{"compound": "Pb2 S1 Se2 Zn1", "space_group": "Imm2", "method": "TM", "volume [Å³/atom]": 24}
{"compound": "Ge2 Pd1 Rh1 Y1", "space_group": "I-4m2", "method": "LAK", "volume [Å³/atom]": 18}
{"compound": "In1 Sb1 Sn1", "space_group": "P3m1", "system": "-1.5% uniaxial strain along [0001]", "method": "r2SCAN", "volume [Å³/atom]": 29}
{"compound": "ordered Nb0.5Ta0.5C", "space_group": "R-3m", "method": "LDA", "volume [Å³/atom]": 11}
{"compound": "Mo2 N1", "space_group": "R-3m", "system": "at 4 GPa", "method": "HISS", "volume [Å³/atom]": 11, "experiment": "Mo2 N1 (I41/amd) at ambient pressure: volume 11.76 Å³/atom (diffraction)"}
{"compound": "CoCuSn4", "space_group": "P4/mmm", "method": "mBEEF", "volume [Å³/atom]": 20}
{"compound": "Pd5 Zn1", "space_group": "Cmmm", "method": "r2SCAN+SOC", "volume [Å³/atom]": 15}
{"compound": "ScYO3", "space_group": "P21/m", "method": "r2SCAN+D3(BJ)", "volume [Å³/atom]": 14}
{"compound": "Ru1 Ta1 V1 W1", "space_group": "P4mm", "system": "-4.5% uniaxial strain along [110]", "method": "HSE06", "volume [Å³/atom]": 15}
{"compound": "ordered AlP0.5Sb0.5", "space_group": "R3m", "method": "r2SCAN", "volume [Å³/atom]": 25}
{"compound": "CuCdGaS3", "space_group": "Cm", "method": "PET-OMAD-S (machine-learned potential)", "volume [Å³/atom]": 20}
{"compound": "Ag4 B1 C1", "space_group": "P4/mmm", "method": "r2SCAN", "volume [Å³/atom]": 15}
{"compound": "Po1 Sr1", "space_group": "Fm-3m", "method": "PBEsol+SOC", "volume [Å³/atom]": 39, "experiment": "volume 39.23 Å³/atom (diffraction)"}
{"compound": "CsPbBr3", "space_group": "Cmcm", "method": "HSE06", "volume [Å³/atom]": 40, "experiment": "CsPbBr3 (Pnma): volume 39.66 Å³/atom (293 K, diffraction)"}
{"compound": "Cu1 O4 V2", "space_group": "Fd-3m", "method": "PBEsol", "remark": "not the ground state", "volume [Å³/atom]": 10}
{"compound": "Be4 Mg2 S3 Se3", "space_group": "P3m1", "method": "HISS+SOC", "volume [Å³/atom]": 18}
{"compound": "As1 La1 Pt1", "space_group": "I41md", "system": "-1.5% biaxial strain in the (110) plane", "method": "HSE06", "volume [Å³/atom]": 22}
{"compound": "Al2 Ga2 Sb2 Sn1 Te1", "space_group": "C2", "method": "PBEsol", "volume [Å³/atom]": 29}
{"compound": "Sr4NiPtCu2P4", "space_group": "Imm2", "system": "-1% biaxial strain in the (001) plane", "method": "r2SCAN+SOC", "volume [Å³/atom]": 20}
{"compound": "In2 S3", "space_group": "I41md", "method": "SCAN+rVV10", "volume [Å³/atom]": 30, "experiment": "In2 S3 (R-3c): volume 21.83 Å³/atom (diffraction)"}
{"compound": "Mg1 N2 Zr1", "space_group": "R-3m", "method": "r2SCAN+rVV10", "volume [Å³/atom]": 11}
{"compound": "Al3 Ni2", "space_group": "I4/mmm", "method": "HSE06", "volume [Å³/atom]": 13}
{"compound": "Ag3 Cu1 Sc4", "space_group": "Im-3m", "method": "LDA", "volume [Å³/atom]": 18}
{"compound": "La4Se3S3", "space_group": "Pmc21", "method": "r2SCAN", "volume [Å³/atom]": 27}